crystal, space group, case, method, remark, result, expt.
Ag₆PAs, P4/mmm, -, SCAN, -, "near-Fermi-level density of states (DOS, window half-width ≈ 0.2 eV) 0.305 states/eV per atom", -
hcp lanthanum, -, -2.4% uniaxial strain along [11-20], LDA, -, "near-Fermi-level density of states (DOS, window half-width ≈ 0.2 eV) 1.650 states/eV per atom; average vF 4.044 10⁵ m/s; strain energy per atom 2.051 meV atom⁻¹; uniaxial tensile stress (negative in compression) -0.965 GPa", -
SbSe3, P4/mmm, on the lattice of AgSe3, PBEsol, -, "near-Fermi-level density of states (DOS, window half-width ≈ 0.2 eV) 0.488 states/eV per atom; average vF 11.96 10⁵ m/s", -
Y4BiAsO4, C2/m, -, vdW-DF, -, "near-Fermi-level density of states (DOS, window half-width ≈ 0.2 eV) 0.144 states/eV per atom", -
TaWS₄, P6̄m2, "+1% biaxial strain in the (0001) plane, other dimensions held", r2SCAN, -, "near-Fermi-level density of states (DOS, window half-width ≈ 0.2 eV) 0.379 states/eV per atom", -
TaMoS₂Se₂, P3m1, +0.75% shear strain between [1-100] and [11-20], rev-vdW-DF2, -, "near-Fermi-level density of states (DOS, window half-width ≈ 0.2 eV) 0.433 states/eV per atom; strain energy per atom 0.235 meV atom⁻¹; shear stress τ 0.486 GPa", -
δ-hafnium nitride, -, -, RPBE, -, "near-Fermi-level density of states (DOS, window half-width ≈ 0.2 eV) 0.316 states/eV per atom; average vF 10.63 10⁵ m/s", -
GdCo₂Ge₂, I4/mmm, -, PBE, -, "near-Fermi-level density of states (DOS, window half-width ≈ 0.2 eV) 0.737 states/eV per atom; degree of spin polarisation around EF 8.14 %; maximum local spin moment 6.788 μ_B", -
MnVN₂Br₂, P6̄m2, -, rev-vdW-DF2, -, "near-Fermi-level density of states (DOS, window half-width ≈ 0.2 eV) 0.489 states/eV per atom; degree of spin polarisation around EF 33.02 %; maximum local spin moment 4.193 μ_B", -
3R-calcium disilicide, R3̄m, +2.4% biaxial strain in the (0001) plane, PW91, -, "near-Fermi-level density of states (DOS, window half-width ≈ 0.2 eV) 0.237 states/eV per atom; average vF 4.146 10⁵ m/s", -
dimanganese arsenide, P4/nmm, "+2.4% uniaxial strain along [110], other dimensions held", PBEsol, -, "near-Fermi-level density of states (DOS, window half-width ≈ 0.2 eV) 0.562 states/eV per atom; degree of spin polarisation around EF -38.20 %; maximum local spin moment 2.972 μ_B; strain energy per atom 5.543 meV atom⁻¹; uniaxial tensile stress (negative in compression) 5.825 GPa", "unstrained Mn2As (P4/nmm): ordered moment 3.5 μB (for Mn, neutron powder diffraction)"
PtCo₂Al₆, P4/mmm, at 4 GPa, r2SCAN, -, "near-Fermi-level density of states (DOS, window half-width ≈ 0.2 eV) 0.448 states/eV per atom", -
MnP-type nickel monosilicide, Pnma, -1.2% uniaxial strain along [001], PBEsol, -, "near-Fermi-level density of states (DOS, window half-width ≈ 0.2 eV) 0.268 states/eV per atom", -
La₃Sn, Pm3̄m, -, PBEsol, -, "near-Fermi-level density of states (DOS, window half-width ≈ 0.2 eV) 1.249 states/eV per atom; average vF 3.247 10⁵ m/s", -
MgSnAs₂, Ima2, -, r2SCAN, -, "near-Fermi-level density of states (DOS, window half-width ≈ 0.2 eV) 0.440 states/eV per atom", -
CuC2N2S2, P-1, -, vdW-DF-cx, -, "near-Fermi-level density of states (DOS, window half-width ≈ 0.2 eV) 0.298 states/eV per atom", -
V₃S₄Se₂, P3̄m1, "+1.5% uniaxial strain along [11-20], other dimensions held", PBE+D3(BJ), doubtful, "near-Fermi-level density of states (DOS, window half-width ≈ 0.2 eV) 0.633 states/eV per atom", -
NiNbSi₂, Pmmm, -, PBEsol, -, "near-Fermi-level density of states (DOS, window half-width ≈ 0.2 eV) 0.502 states/eV per atom; average vF 4.221 10⁵ m/s", -
TaNb3P4, C2/m, -, LAK, -, "near-Fermi-level density of states (DOS, window half-width ≈ 0.2 eV) 0.671 states/eV per atom", -
AuGaSe₂, P3m1, -, PBE, -, "near-Fermi-level density of states (DOS, window half-width ≈ 0.2 eV) 0.294 states/eV per atom; average vF 3.355 10⁵ m/s", -
tungsten carbide, P6₃mc, -2% biaxial strain in the (0001) plane, AM05, -, "near-Fermi-level density of states (DOS, window half-width ≈ 0.2 eV) 0.420 states/eV per atom", -
MgAg₃, Pm3̄m, on the lattice of MgPd3, r2SCAN, -, "near-Fermi-level density of states (DOS, window half-width ≈ 0.2 eV) 0.253 states/eV per atom; average vF 13.39 10⁵ m/s", -
Mg2Co3Cu3C2, P-4m2, -, r2SCAN, "doubtful: a missing or small moment may come from starting with too little spin, or none", "near-Fermi-level density of states (DOS, window half-width ≈ 0.2 eV) 0.536 states/eV per atom", -
SnGe9, Imm2, -1% biaxial strain in the (100) plane, GFN1-xTB (tight binding), -, "near-Fermi-level density of states (DOS, window half-width ≈ 0.2 eV) 0.040 states/eV per atom", -